Lattice constant c: theory against experiment

### 6R-TaSe2
| source | value | notes |
|---|---|---|
| rVV10 | 38.17 Å | calculated |
| r2SCAN+D3(BJ) | 37.86 Å | calculated |
| r2SCAN+rVV10 | 38.01 Å | calculated |
| PBE+D3(BJ) | 36.92 Å | calculated |
| rev-vdW-DF2 | 37.72 Å | calculated |
| expt. | 37.9 Å | 6R, phase reported at Ta excess x 0.03-0.25 |

### Cs5Hg19 (I4/m)
| source | value | notes |
|---|---|---|
| r²SCAN | 11.08 Å | calculated |
| expt. | 10.814 Å | - |

### KTe (P63/mmc)
| source | value | notes |
|---|---|---|
| r²SCAN | 12.38 Å | calculated |
| HSE | 12.48 Å | calculated |
| expt. | 12.339 Å | diffraction |

### Ag3NO3Se (R3c)
| source | value | notes |
|---|---|---|
| GGA-PBEsol | 11.62 Å | calculated |
| r²SCAN | 11.56 Å | calculated |
| HSE | 11.81 Å | calculated |
| expt. | 11.372 Å | crystal structure determination |

### Ba2MgB2O6 (R-3m)
| source | value | notes |
|---|---|---|
| GGA-PBEsol | 16.34 Å | calculated |
| r²SCAN | 16.57 Å | calculated |
| expt. | 16.52 Å | X-ray diffraction |

### BaPdF4 (I4/mcm)
| source | value | notes |
|---|---|---|
| GGA-PBE | 11.04 Å | calculated |
| expt. | 10.981 Å | KBrF4 type |

### CoAg3C6N6 (P-31m)
| source | value | notes |
|---|---|---|
| r²SCAN | 7.41 Å | calculated |
| expt. | 7.373 Å | 16 K, x-ray powder diffraction |
| expt. | 7.117 Å | 300 K, neutron powder diffraction |
| expt. | 7.102 Å | x-ray powder diffraction |

### CoSe (P63/mmc)
| source | value | notes |
|---|---|---|
| r²SCAN | 5.344 Å | calculated |
| GGA-PBE | 5.201 Å | calculated |
| GGA-PBEsol | 5.104 Å | calculated |
| expt. | 5.301 Å | NiAs type |
| expt. | 5.28 Å | NiAs type, composition may deviate from nominal |

### ZnSb2O4 (P42/mbc)
| source | value | notes |
|---|---|---|
| GGA-PBEsol | 6 Å | calculated |
| r²SCAN | 5.958 Å | calculated |
| GGA-PBE | 6.078 Å | calculated |
| expt. | 5.921 Å | diffraction |
| expt. | 5.92 Å | Pb3O4 type |
| expt. | 5.932 Å | PbPb2O4 type |

### RbLaO2 (R-3m)
| source | value | notes |
|---|---|---|
| GGA-PBE | 19.8 Å | calculated |
| GGA-PBEsol | 19.41 Å | calculated |
| DFT-LDA | 19.07 Å | calculated |
| expt. | 19.64 Å | diffraction |

### Pt3Sb (I4/mmm)
| source | value | notes |
|---|---|---|
| GGA-PBE | 17.32 Å | calculated |
| expt. | 16.96 Å | D023 |

### Y2Ti2O5S2 (I4/mmm)
| source | value | notes |
|---|---|---|
| GGA-PBEsol | 22.69 Å | calculated |
| HSE | 22.88 Å | calculated |
| expt. | 22.806 Å | powder diffraction |
| expt. | 22.78 Å | powder X-ray diffraction |

### Sc2RuIn (P4/mmm)
| source | value | notes |
|---|---|---|
| r²SCAN | 7.118 Å | calculated |
| expt. | 7.052 Å | 293 K, diffraction |

### MnB2SnO6 (R-3)
| source | value | notes |
|---|---|---|
| r²SCAN | 15.31 Å | calculated |
| PBE+U | 15.58 Å | calculated |
| expt. | 15.3 Å | tusionite, dolomite type |
| expt. | 15.312 Å | 300 K, powder X-ray diffraction |

### DyTi2Ga4 (I4/mmm)
| source | value | notes |
|---|---|---|
| GGA-PBEsol | 5.382 Å | calculated |
| expt. | 5.482 Å | YbMo2Al4 type |

### Ta2VC2 (R-3m)
| source | value | notes |
|---|---|---|
| GGA-PBEsol | 21.5 Å | calculated |
| r²SCAN | 21.61 Å | calculated |
| expt. | 21.81 Å | hexagonal cell, X-ray powder diffraction |